With MACE-MPA-0 (machine-learned potential), we obtain for a (11-20)-oriented surface of InLiO2 in R-3m (4.8 Å thin film) a surface formation energy of 1.42 J/m2. With HSE06@PBE, we obtain for a two-dimensional structure of GaInSTe (remark: doubtful) an E_vac − E_VBM of 5.71 eV. With GGA-PBE, we obtain for Si on the Bi site in beta-Ti4Bi2O11 (1 in every 4 substituted) a lattice parameter a of 14.93 angstrom, a b of 3.755 angstrom, a c of 10.28 angstrom, an average distance from the dopant site to its 5 nearest neighbors of 2.230 angstrom and a ΔV_atom/V_atom of -0.133 %. Calculations on a two-dimensional structure of ordered InTe0.5Se0.5 in R3m (1L) with PBE+D4 yield a formation energy from the elements of -0.28 eV atom⁻¹. Experimentally, ZrI2 (Pmn21) has a = 3.744, b = 6.831, c = 14.886 Å (diffraction, on the paper's own axes). With r²SCAN+rVV10, we obtain for ZrI2 in Pmn2_1 a lattice parameter a of 3.753 angstrom, a b of 6.872 angstrom, a c of 15.04 angstrom, a theoretical density of 5.909 g/cm^3, a mean NN distance of 2.936 angstrom and an avg. interlayer spacing of 7.519 angstrom. With GGA-PBE, we obtain for the (11-20) surface of nickeline (NiAs) in P63/mmc (9.1 Å film) a workfunction of 4.85 eV. With GGA-PBEsol, we obtain for a (001)-oriented surface of PbSO3 in Pnma (13.5 Å thin film) an electron affinity χ of 2.60 eV. With SevenNet-0 (machine-learned potential), we obtain for the (11-20) surface of La2YLuO6 in P3m1 (3.8 Å film) a surface formation energy of 0.86 J/m2.